| compound | space group | system | method | result | expt. |
|---|---|---|---|---|---|
| K<sub>3</sub>Ag<sub>3</sub>As<sub>2</sub> | R-3m | - | HSE06 | calculated least direct gap 1.71 eV | - |
| LiPd<sub>2</sub>F<sub>5</sub> | P2<sub>1</sub>/m | - | r2SCAN | formation energy -1.76 eV per atom | - |
| Y<sub>2</sub>CdTe<sub>4</sub> | Imma | - | r2SCAN+rVV10 | formation energy -1.26 eV per atom | - |
| PdPt<sub>2</sub>S<sub>6</sub> | P-1 | - | HSE06+D3 | calculated least direct gap 2.11 eV; density 6.97 g/cm³; energy above competing phases 37 meV/atom | - |
| Na<sub>2</sub>MnCl<sub>6</sub> | R-3 | - | r2SCAN | volume 23.6 Å³ per atom | - |
| CrTi<sub>2</sub>O<sub>6</sub> | C2/m | - | r2SCANh | band gap by r2SCANh 1.35 eV; excess of the least direct gap over the band gap by r2SCANh 0.08 eV | - |
| Li<sub>2</sub>La<sub>3</sub>O(BO<sub>3</sub>)<sub>3</sub> | Cm | - | r2SCAN | volume 13.0 Å³ per atom | - |
| La<sub>2</sub>NiVO<sub>6</sub> | P6<sub>3</sub>/mmc | - | r2SCAN+rVV10 | formation energy -2.62 eV per atom | - |
| Cu<sub>2</sub>Mg(PO<sub>4</sub>)<sub>2</sub> | P1 | - | r2SCAN | mass that the first step gives off as O2 3.0 % | - |
| HgBF<sub>4</sub> | C2 | - | HSE06 | calculated band gap 3.96 eV | - |
| NaMoCl<sub>6</sub> | P-1 | - | r2SCAN+U+rVV10 | largest atomic moment 0.79 μB; magnetisation 0.06 T; lead of parallel spins over the best other order 1 meV per magnetic atom | - |
| FePO<sub>4</sub> | Pnma | - | r2SCAN | density 2.44 g/cm³; cohesive energy 5.32 eV/atom | FePO4 (α, trigonal, P3121): density 3.02 g/cm³ |
| Na<sub>3</sub>Nb<sub>3</sub>O<sub>6</sub>(BO<sub>3</sub>)<sub>2</sub> | Cc | gap: G0W0, wavelength: 589, thickness: 500 | an independent-particle absorption spectrum (r2SCAN, shifted to G0W0's gap) | calculated height of the onset of absorption above the band gap 0.09 eV; refractive index at 589 nm 1.97; birefringence at 589 nm 0.015 | - |
| MnBe<sub>2</sub>B<sub>2</sub> | Immm | - | r2SCAN | formation energy 0.03 eV per atom | - |
| MoOsSi | Pnma | - | r2SCAN | net magnetic moment 0.00 μB per atom | - |
| Pd<sub>2</sub>GaSi | P6<sub>3</sub>/mmc | - | r2SCAN | net magnetic moment 0.00 μB per atom | - |
| UOsIrSi<sub>2</sub> | P4/nmm | - | r2SCAN | net magnetic moment 0.00 μB per atom | - |
| Cr<sub>3</sub>AsN | I4/mcm | - | r2SCAN | volume 11.9 Å³ per atom | volume 11.59 Å³/atom (diffraction) |
| CsCu2Se3 | Cmcm | - | r2SCAN | volume 26.9 Å³ per atom | - |
| monoclinic AlNbO4 | C2/m | - | PBE | net magnetic moment 0.00 μB per atom | - |
| groutite (MnO(OH)) | - | - | r2SCAN+rVV10 | largest atomic moment 3.20 μB; magnetisation 0.00 T; lead of parallel spins over the best other order -66 meV per magnetic atom | - |
| Ta<sub>6</sub>Ni<sub>16</sub>Be<sub>7</sub> | Fm-3m | - | r2SCAN | net magnetic moment 0.00 μB per atom | - |
| KFeF<sub>4</sub> | Cmcm | - | r2SCAN+rVV10 | net magnetic moment 0.00 μB per atom | - |
| As<sub>2</sub>Se<sub>2</sub>S | P1 | - | HSE06+D3 | calculated least direct gap 1.17 eV; density 4.68 g/cm³ | - |